- CrRb2O3 in No. 64: PBE+U ΔEf -1.97 eV per atom
- ordered Si0.5Sn0.5 in No. 186: LDA (remark: doubtful) volume 26.7 Å³/atom
- In3Lu in No. 221, (001) in-plane biaxial strain of -1.2%: CHGNet 0.3.0 (machine-learned potential) volume 24.4 Å³/atom [experiment: unstrained In3Lu (Pm-3m): volume 23.59 Å³/atom (diffraction)]
- NbSi4C5 in No. 156: PBE+D2 DOS near EF (about ±0.2 eV) 0.339 states/eV per atom
- ordered Mg0.125Zn0.875S0.75Se0.25 in No. 156, (0001) in-plane biaxial strain of +3%: r²SCAN+rVV10 average electron effective mass 0.18 m0
- Pt2Si in No. 62: GGA-PBE volume 15.0 Å³/atom [experiment: Pt2Si (I4/mmm): volume 15.49 Å³/atom (diffraction)]
- ordered Hg0.5Zn0.5Te in No. 156: GGA-PBE mass per unit volume 6.581 g/cm^3, mean NN distance 2.729 angstrom, unit-cell parameter a 4.513 angstrom, length of lattice vector c 7.457 angstrom, average nearest-neighbor distance at the 4-coordinate Te site 2.777 angstrom
- MoB in No. 141, (110) in-plane biaxial strain of -1.2%: PET-OMAD-S (machine-learned potential) energy relative to the unstrained structure 5.733 meV per atom, mean in-plane stress (negative in compression) -7.856 GPa
- CuCoTiO4 in Imma: PET-OMAD-S (machine-learned potential) lowest zone-center optical phonon frequency (negative if imaginary) -57.43 cm⁻¹
- Sr2HfSnO6 in P4/mmm, at 4 GPa: r²SCAN (remark: doubtful) mh* (harmonic average over directions) 1.323 m0
- Al2GaAs3 in No. 156, cell parameters taken from GaAl2P3: GGA-PBEsol lowest zone-center optical phonon frequency (negative if imaginary) 47.09 cm⁻¹, average electronic part of the relative permittivity 9.950
- ordered KSn0.5Ge0.5Cl3 in No. 6, (100) in-plane biaxial strain of -0.75%: r²SCAN calculated E_gap 3.44 eV
- InTe in No. 12: GGA-PBE (remark: doubtful: the gap is so narrow that the bands may be crossed or inverted) calculated E_gap 0.08 eV [experiment: InTe (I4/mcm): band gap 0.22 eV (polycrystal, optical absorption)]
- Zn2PI in No. 156: r²SCAN+D3(BJ) ΔEf -0.43 eV per atom
- Pt5IrGeSi5 in No. 6: GGA-PBE ΔEf -0.58 eV per atom
- Si2CGe in P-4m2, +2% uniaxial strain along [110], other dimensions held: GGA-PBE (remark: doubtful) DOS near EF (about ±0.2 eV) 0.060 states/eV per atom
- NiFe6Mn in No. 123: GGA-PBE volume 11.6 Å³/atom
- Zr2NdNaO6 in No. 225, under 20 GPa pressure: GGA-PBE unit-cell parameter a 7.994 angstrom, mass per unit volume 5.795 g/cm^3, mean NN distance 2.164 angstrom, shortest Nd nearest-neighbour distance 2.826 angstrom, longest center-to-vertex distance in the Nd coordination polyhedron 2.826 angstrom, relative volume change -9.859 %
- ordered Cd0.2Hg0.4Zn0.4Te in No. 44, uniaxial strain ε = +1.5% along [100]: r²SCANh calculated E_gap 1.03 eV
- SnHfZn2O6 in No. 146, (0001) in-plane biaxial strain of +2%: GGA-PBEsol unit-cell parameter a 5.384 angstrom, length of lattice vector c 13.94 angstrom, mass per unit volume 7.461 g/cm^3, mean NN distance 2.009 angstrom, shortest Sn nearest-neighbour distance 2.074 angstrom, longest center-to-vertex distance in the Sn coordination polyhedron 2.101 angstrom
- Zr2LaKO6 in No. 38: GGA-PBE mass per unit volume 5.223 g/cm^3, mean NN distance 2.195 angstrom, unit-cell parameter a 8.380 angstrom, b 5.855 angstrom, length of lattice vector c 5.915 angstrom, average nearest-neighbor distance at the 6-coordinate Zr site 2.101 angstrom
- CuPt-ordered InGaAs2 in R3m, -1.5% biaxial strain in the (0001) plane, other dimensions held: PBE+SOC (remark: doubtful: so small a gap may close between the k-points) calculated E_gap 0.04 eV [experiment: Ga0.5In0.5As (alloy, F-43m): band gap 0.72 eV (polycrystal, 300 K, direct, n = 5e16 to 2.5e18 cm-3, photoconductivity)]
- TiMo2S6, sheet, on the lattice of TiSn2S6: RPBE DOS near EF (about ±0.2 eV) 0.502 states/eV per atom
- Ni3PdPt2Fe2 in No. 25, uniaxial strain ε = -4.5% along [001]: GGA-PBEsol volume 12.4 Å³/atom